Calculated properties

Within rev-vdW-DF2, HfTi4N5 (I4/m) (-1.5% biaxial strain in the (100) plane) is found to have an electronic DOS in a window of about ±0.2 eV centered on the Fermi energy of 0.441 states/eV per atom.
H4MgCdO4 (C2/m) was studied in PBE+D3(BJ), where its low-frequency dielectric constant equals 8.8.
tetragonal ordered Ga0.8Al0.2N (#119) was studied in GGA-PBE, where its volume per atom equals 11.5 Å^3/atom.
B2 ZnY (#221) was studied in LDA, where its elastic tensor component C44 equals 49.14 GPa, its Poisson's ratio (Voigt–Reuss–Hill average) equals 0.311, its polycrystalline P-wave velocity equals 4.145 km s⁻¹, its transverse elastic wave velocity in the polycrystal equals 2.170 km s⁻¹ and its Θ_D (elastic) equals 263.6 K. Experimentally, ZnY (Pm-3m) has a C44 of 47.3 GPa (single crystal, single-crystal measurement) and a Debye temperature of 306.8 K (single crystal, from elastic constants, single-crystal elastic constants).
In3GaTe4 (I-42m) was studied in PET-MAD-S 1.6 (machine-learned potential), where its softest optical mode frequency at q = 0 (negative if unstable) equals -32.50 cm⁻¹.
Within LDA, trigonal Al7YN8 (#156) is found to have a computed band-gap energy of 2.56 eV.
rhombohedral InSc6N7 (#166) ((0001)-plane biaxial strain: +3%) was studied in GGA-PBEsol, where its lattice parameter a equals 3.284 Å, its length of lattice vector c equals 53.56 Å, its D_calc equals 4.807 g/cm^3, its average nearest-neighbor distance ⟨d_NN⟩ equals 2.277 Å, its smallest first-neighbour distance of nitrogen equals 2.253 Å and its maximum distance from N to its first-shell neighbors equals 2.331 Å.
rhombohedral SnMg4O5 (#166) was studied in GGA-PBE, where its volume per atom equals 10.9 Å^3/atom.
orthorhombic Co6La2Ba4O13 (#69) was studied in r²SCAN, where its maximum spin magnetic moment on a single atom equals 2.500 Bohr magnetons.
rhombohedral ordered GdGa1.2Al1.8 (#166) was studied in PBE+U, where its volume per atom equals 19.8 Å^3/atom.
Within MACE-MPA-0 (machine-learned potential), trigonal Pb3Sn2Si3 (#156) is found to have a polycrystalline shear modulus in the Voigt-Reuss-Hill approximation of 13.67 GPa, a modulus of elasticity (Hill average) of 37.20 GPa, an elastic tensor component C11 of 62.56 GPa, an elastic tensor component C12 of 36.07 GPa, an elastic tensor component C13 of 33.21 GPa and an elastic tensor component C33 of 69.69 GPa.
SnSe (P63/mmc) was studied in LDA (remark: doubtful: it includes the strain energy of another functional's geometry), where its ΔE relative to Pnma equals 64.53 meV per atom.
monoclinic Al2GaAs2P (#8) was studied in r²SCAN+D3(BJ) (remark: doubtful), where its conduction-band effective mass equals 0.33 m0.
Within MACE-MPA-0 (machine-learned potential), FePb2TaO6 (Pmna) (remark: not the ground state) is found to have a largest normal-mode wavenumber at the simulation cell's Brillouin-zone center of 842.2 cm⁻¹ and a ΔE relative to the C2/m configuration of 4.933 meV per atom.
Within GGA-PBEsol, cubic Ga3Sr (#221) (remark: doubtful) is found to have an electronic DOS in a window of about ±0.2 eV centered on the Fermi energy of 0.499 states/eV per atom and an average Fermi velocity of 7.801 10⁵ m/s.
tetragonal Nb2SiC (#123) ((001)-plane biaxial strain: -1%) was studied in GGA-PBEsol, where its electronic DOS in a window of about ±0.2 eV centered on the Fermi energy equals 0.516 states/eV per atom, its average Fermi velocity equals 5.758 10⁵ m/s, its strain energy equals 4.753 meV per atom and its direction-averaged in-plane stress σ_ip (positive for tension) equals -5.716 GPa.
β-YPS (uniaxial ε_[001] = +1%, ε_⊥ = 0) was studied in HSE, where its computed band-gap energy equals 6.52 eV.
cubic CdCa3F8 (#221) was studied in GGA-PBE, where its enthalpy of formation equals -3.49 eV atom⁻¹.
Within LDA, rutile titanium(IV) oxide (#136) (ε_biax = +3.6% in the (001) plane, all other strains zero) is found to have a strain energy of 36.70 meV per atom and a direction-averaged in-plane stress σ_ip (positive for tension) of 14.74 GPa.
Within GGA-PBE, spinel copper cobaltite is found to have a D_calc of 6.080 g/cm^3, an average nearest-neighbor distance ⟨d_NN⟩ of 1.925 Å, a lattice parameter a of 8.124 Å and a mean distance d_avg of the 6 nearest atoms from the Co site of 1.917 Å. Experimentally, CuCo2O4 (Fd-3m) has a = 8.04 Å (spinel).
Hf2Ta3NbC6 (Pm) was studied in GGA-PBEsol, where its enthalpy of formation equals -0.81 eV atom⁻¹.
Within GW (G0W0@PBE), trigonal silicon(IV) selenide (#164) is found to have a computed min. direct gap of 1.783 eV.
hexagonal ordered Si0.5Ge0.5 (#186) (+1.5% [11-20]/[1-100] shear strain) was studied in Tersoff (force field), where its strain energy equals 0.835 meV per atom and its stress in shear equals 0.835 GPa.
tetragonal aluminium orthovanadate (#88) was studied in r²SCAN (remark: doubtful: it includes the strain energy of another functional's geometry), where its enthalpy of formation equals -2.66 eV atom⁻¹.
tetragonal ordered Sn0.25Si0.75 (#115) was studied in PET-OMat-S (machine-learned potential), where its polycrystalline shear modulus in the Voigt-Reuss-Hill approximation equals 42.34 GPa, its modulus of elasticity (Hill average) equals 105.5 GPa, its elastic tensor component C11 equals 132.2 GPa, its elastic tensor component C12 equals 28.27 GPa, its elastic tensor component C13 equals 48.72 GPa and its elastic tensor component C33 equals 108.4 GPa.
Within LDA, trigonal TaSi5C6 (#156) ((11-20)-plane biaxial strain: -1.6%) is found to have a computed band-gap energy of 0.00 eV.
monoclinic ReMoC2Se2 (#10) was studied in LDA, where its enthalpy of formation equals 0.63 eV atom⁻¹.
Within GGA-PBE, GaAl2Sb2As (P3m1) is found to have a D_calc of 4.388 g/cm^3, an average nearest-neighbor distance ⟨d_NN⟩ of 2.587 Å, a lattice parameter a of 4.292 Å, a length of lattice vector c of 10.49 Å and a mean distance d_avg of the 4 nearest atoms from the Sb site of 2.662 Å.
Within LDA, delafossite AlAuO2 (#166) is found to have a bulk elastic modulus of 209 GPa.
orthorhombic SnPbPF (#38) was studied in PW91 (remark: doubtful: it includes the strain energy of another functional's geometry), where its enthalpy of formation equals -0.62 eV atom⁻¹.
Within GGA-PBEsol, monoclinic Ni3PdGe2Si2 (#6) is found to have an electronic DOS in a window of about ±0.2 eV centered on the Fermi energy of 0.305 states/eV per atom.
Within GGA-PBEsol, Mg4TiN4 (P-43m) (remark: without LO-TO splitting) is found to have an ω_max(Γ) of 625 cm⁻¹.